Simulation summary

Task: estimate the PBE+D3(BJ) result for orthorhombic ordered W0.75Mo0.25S2 in Imm2 (-3% (010) biaxial strain, out-of-plane dimension fixed).
Answer: calculated direct band gap 1.322 eV
In the lab, W0.75Mo0.25S2 (alloy, P63/mmc) shows an optical gap of 1.9 eV (1 layer, reflectance contrast at room temperature).

Q: What does LDA+U give for Li2FeO3 in Cmc21 (+2% biaxial strain in the (100) plane, other dimensions held)?
A: The net magnetization is 0.00 μB/atom.

Task: estimate the SevenNet-l3i5 (machine-learned potential) result for trigonal ZrMoN2 in P-3m1 (remark: without LO-TO splitting).
Answer: highest-frequency Γ mode without LO–TO splitting 408 cm⁻¹

Q: What does DFT (PBE) give for hexagonal Na2S in P6_3/mmc?
A: The calculated direct band gap is 1.700 eV.

Q: What does DFT (PBEsol) give for monoclinic HfVO4 in P2_1 ((010) biaxial strain, ε = +1%)?
A: The DOS within ~0.4 eV of EF is 0.403 states/eV per atom, the spin polarisation in the vicinity of the Fermi level is 96.89 % and the maximum local spin moment is 0.989 Bohr magnetons.

Task: estimate the DFT (PBEsol) result for HfSiC2 in R3m.
Answer: unit cell dimension a 3.281 angstrom, cell length c 16.68 angstrom, crystallographic density Dx 7.384 g/cm3, ⟨dNN⟩ 1.964 angstrom, shortest Hf–neighbor distance in the first coordination shell 2.093 angstrom and largest Hf–ligand distance in the first coordination shell 2.206 angstrom

Task: estimate the DFT (r2SCAN) result for orthorhombic NaLaPb2O6 in Amm2 (remark: doubtful: it includes the strain energy of another functional's geometry).
Answer: ΔEf -1.75 eV/atom

Q: What does DFT (LDA) give for ThSi in P63/mmc?
A: The DOS within ~0.2 eV of EF is 0.450 states/eV per atom and the Fermi velocity averaged over the Fermi surface is 2.720 10⁵ m/s.

Task: estimate the DFT (PBEsol) result for monoclinic ordered Zr0.25Hf0.75O2 in Cm (cell parameters taken from ZrTi3O8).
Answer: ⟨dNN⟩ 1.956 angstrom and mean Hf-site bond distance (CN = 6) 1.991 angstrom

Task: estimate the PET-MAD-S 1.6 (machine-learned potential) result for bridgmanite (MgSiO3) in Pnma (+1.5% uniaxial strain along [100]).
Answer: volume 8.2 Å³ per atom
As measured, unstrained MgSiO3 (Pnma) has a volume of 8.12 Å³/atom (diffraction).

Task: estimate the PBE+D3(BJ) result for trigonal ordered GaTe0.75Se0.25 in P3m1 ((0001) biaxial strain, ε = +0.75%).
Answer: strain perpendicular to the (0001) plane -0.410 %

Q: What does DFT (PBE) give for perovskite CdSnO3?
A: The relative total energy (Cm phase taken as zero) is -95.43 meV atom⁻¹.

Task: estimate the PET-MAD-S 1.6 (machine-learned potential) result for trigonal InAl2BAs4 in P3m1.
Answer: lowest zone-center optical phonon frequency (negative if imaginary) 45.11 cm⁻¹

Task: estimate the SCAN result for A15 Mo3Si ((110) biaxial strain, ε = -2%) (remark: doubtful).
Answer: DOS within ~0.2 eV of EF 0.397 states/eV per atom

Q: What does WC give for Ga2Ir in P4/mmm?
A: The calculated E_gap is 0.00 eV.

Task: estimate the r²SCAN+rVV10 result for Te-I (remark: without LO-TO splitting).
Answer: highest-frequency Γ mode without LO–TO splitting 137 cm⁻¹
When Te (P3221) is measured, the highest zone-centre phonon is 144 cm⁻¹ (crystalline tellurium (helical chains), Raman spectroscopy).